r2SCAN meta-GGA predicts that monoclinic MgHf3N4 (C2/m) has a ρ_calc of 11.30 g/cm3, an energy relative to the most stable decomposition products of 34 meV atom⁻¹, a cohesive energy E_c of 6.79 eV per atom and a N(E_F) of 0.20 per eV per atom.

r2SCAN meta-GGA gives monoclinic Pd5Au2 (C2/m) a ρ_calc of 14.01 g/cm3, an energy relative to the most stable decomposition products of 4 meV atom⁻¹, a cohesive energy E_c of 3.95 eV per atom and a N(E_F) of 1.06 per eV per atom.

AMSET without the carriers' screening of phonons (r2SCAN's bands fitted to HSE06's, with spin-orbit coupling) predicts that monoclinic LaY3S6 (P2_1/m) has a relative contribution of polar optical phonons to electron scattering in the pure crystal at 600 K of 97 %, a best-to-worst-axis S²σ ratio at 600 K from AMSET, at the electron concentration that maximizes the best-axis S²σ of 11.1, a maximum n-type power factor along the best axis at 600 K (AMSET) of 5.8 μW/(cm K²), an electrical conductivity σ calculated with AMSET for 10¹⁹ cm⁻³ electron doping at 600 K of 13 S/cm and a μ_e (n = 10¹⁹ cm⁻³, 600 K, AMSET) of 8 cm2/V·s.

r2SCAN with the gap of HSE06, with independent particles predicts that orthorhombic Ca2TiO4 (Pbam) has a film extinction coefficient at 193 nm of 0.79 and a refractive index n of the film at 193 nm of 2.25.

r2SCAN meta-GGA predicts that orthorhombic BaAg2 (Imma) has a mean atomic volume of 28.4 Å3/atom. Experimentally, it has a volume of 27.99 Å³/atom (293 K, diffraction).

r2SCAN+rVV10 gives cubic La4O (Pm-3m) a magnetization M of 0.08 μ_B/atom.

r2SCAN, harmonic gives tetragonal Tc3Co4Ge (I4/mmm) a r2SCAN wavenumber of the highest optical mode at Γ excluding the non-analytical term of 280 cm⁻¹, a largest-magnitude imaginary frequency in the r2SCAN phonon spectrum (shown as negative, 0 if none) of -19 cm⁻¹, a frequency of the lowest-lying optic mode at the Brillouin-zone centre (r²SCAN, imaginary taken as negative) of 123 cm⁻¹, a highest phonon frequency calculated with r2SCAN of 294 cm⁻¹ and a lowest phonon frequency at cell-doubling wave vectors from r2SCAN (negative values denote imaginary modes) of -19 cm⁻¹.

r2SCAN meta-GGA gives the (0001) face of hexagonal Hf2S (P6_3/mmc) a workfunction of 4.93 eV.

Boltzmann equation in r2SCAN, with N's mass set to 42 predicts that trigonal Th2N2Se (P-3m1) (temperature: 300, mass of: N, mass: 42.0) has an average lattice thermal conductivity at room temperature (BTE, r2SCAN) with the atomic mass of one element changed of 9.46 W/(m K), a largest eigenvalue of κ_lat (r2SCAN, phonon BTE, T = 300 K, one element's mass altered) of 11.48 W/(m K), a r2SCAN BTE phonon thermal conductivity κ_ph in the direction of poorest heat conduction at room temperature, with one element assigned a different mass of 5.40 W/(m K), a κ_L,max/κ_L,min at room temperature (r²SCAN, BTE, mass of one element modified) of 2.12, a κ_lat (avg., isotopically pure, 300 K, r2SCAN-BTE, mass of one element modified) of 9.59 W/(m K) and a mean relative phonon linewidth at room temperature (BTE, r2SCAN, one element's mass changed) of 1.15 %.

MPB, on r2SCAN gives tetragonal In2TeS4 (I4/m) (gap: own) a minimum wavelength for anomalous GVD in a waveguide of 843 nm.

r2SCAN meta-GGA gives the (111) face of orthorhombic Ra5Nb2O10 (Cmc2_1) (remark: may be polar) a surface energy σ of 0.72 J/m^2.

r2SCAN meta-GGA gives monoclinic Y2IrZn (P2_1/m) a mean atomic volume of 22.3 Å3/atom.

r2SCAN meta-GGA gives the (100) face of orthorhombic Ca2Ir3Al9 (Cmcm) a surface energy σ of 1.54 J/m^2.

an optimally tuned hybrid (PBE-based) gives orthorhombic Al4CO4 (Cmc2_1) a computed direct–fundamental bandgap difference (optimally tuned hybrid functional) of 0.15 eV, a short-range HFX fraction α_SR (tuned) of 32.9 % and a spread of the WF selected for tuning of 3.68 Å².

r2SCAN meta-GGA predicts that monoclinic Y3GaS2 (C2/m) (temperature: 300) (remark: without scattering by electrons; metallic, and in good metals electrons carry most of the heat; the lattice part leaves out scattering by electrons, so may be too high) has a κ_L along the highest-κ direction at room temperature (r2SCAN, BTE) of 8.93 W/(m K), a directionally averaged lattice thermal conductivity κ_l at room temperature for a monoisotopic composition (Peierls–Boltzmann equation, r2SCAN) of 7.94 W/(m K), a r2SCAN phonon thermal conductivity in the a direction at room temperature from Boltzmann transport theory of 8.42 W/(m K), a lattice thermal cond. κ_latt ∥ b (T = 300 K, r2SCAN, Boltzmann eq.) of 6.81 W/(m K) and a c-axis phonon thermal conductivity κ_ph at room temperature (Boltzmann transport equation, r²SCAN meta-GGA) of 8.77 W/(m K).

r2SCAN+U gives orthorhombic MgPt3O6 (Cmmm) a κ_L along a at room temperature (BTE, r2SCAN+U) of 30.77 W/(m K), a lattice thermal conductivity along the b axis at room temperature (BTE, r2SCAN+U) of 22.71 W/(m K), a κ_L along c at room temperature (r2SCAN+U, phonon BTE) of 38.68 W/(m K), a lattice thermal conductivity along the most conductive direction at room temperature (BTE, r2SCAN+U) of 38.68 W/(m K), a thermal-conductivity-weighted median phonon mean free path Λ_50 at room temperature (Boltzmann transport, r2SCAN with Hubbard U) of 113.1 nm and a κ_l,avg (300 K, isotopically pure, BTE, r²SCAN+U) of 31.12 W/(m K).